Computed values

crystal, symmetry, case, theory, remark, result, measured
B2CTe, "P3m1, No. 156", -, PET-MAD-S 1.6 (machine-learned potential), doubtful: it includes the strain energy of another functional's geometry, E_form 0.7 eV per atom, -
ordered Zr0.5Ti0.5Si, "Pmn21, No. 31", -, PW91, -, D(E) averaged from about 0.2 eV below to about 0.2 eV above E_F 0.292 states/eV per atom, -
cubic Laves phase MgCu2, -, "neutral vacant Mg site, 24 atoms per supercell", PBE, -, D(E) averaged from about 0.4 eV below to about 0.4 eV above E_F 0.362 states/eV per atom, -
(1 1 0) CsCl-type ScRu surface, -, 11.2 Å thick, LDA (VWN), -, D(E) averaged from about 0.2 eV below to about 0.2 eV above E_F 0.803 states/eV per atom, -
(11-20) ordered MgS0.8Te0.2 surface, "R-3m, No. 166", 7.5 Å thick, MACE-MPA-0 (machine-learned potential), -, surface energy 0.5 J m-2, -
Si2GeO6, C2, "neutral Si vacancy, 36-atom cell, from the pure elements", r2SCAN, doubtful: it includes the strain energy of another functional's geometry, energy of formation 16.5 eV, -
TaTe4, C2/c, "Ti substituting for Ta, 1 in 6", PW91, doubtful: it includes the strain energy of another functional's geometry, substitution energy -1.0 eV, -
(10-11) GaAlO3 surface, "R-3, No. 148", 8.1 Å thick, MACE-MPA-0 (machine-learned potential), -, surface energy 1.6 J m-2, -
La4N3HF2, "Pm, No. 6", -, PBE, doubtful, hole conductivity effective mass (directional harmonic mean) 1.204 m0, -
Ti2SiGeO8, "Immm, No. 71", "neutral vacant Ti site, 36 atoms per supercell", PBEsol, "doubtful: the moment doesn't fit the electron count, so bands are partly filled on this k-mesh", total spin moment per cell 2.855 Bohr magnetons; max. atomic spin moment m_s 0.547 Bohr magnetons, -
(1 0 0) Si2CN4 surface, "Aea2, No. 41", 8.3 Å thick, HSE06@PBE, -, computed bandgap energy 5.0 eV, -
tantalum(IV) carbide (TaC), "F-43m, No. 216", "(1 1 0) surface plane, 10.1 Å thick", r2SCAN, -, work function Φ 4.0 eV, TaC (Fm-3m): work function = 3.93 eV (298 K)
(0 0 1) fcc zirconium surface, -, 9.1 Å thick, r2SCAN, -, work function Φ 3.9 eV, Zr (P63/mmc): work function = 4 eV (approximate mid-value of reported values)
Nb6Si2CN3, Amm2, -, PET-MAD-S 1.6 (machine-learned potential), -, Debye characteristic temperature from elastic data 510.4 K, -
NiP, Pbca, "(010) surface, 3.4 Å film", PBE, -, work function Φ 5.2 eV, -
zinc-blende GaAs, F-43m, "(110) surface, 16.0 Å film", LDA, -, ionization energy 5.1 eV, ionisation energy = 5.47 eV ((110) face)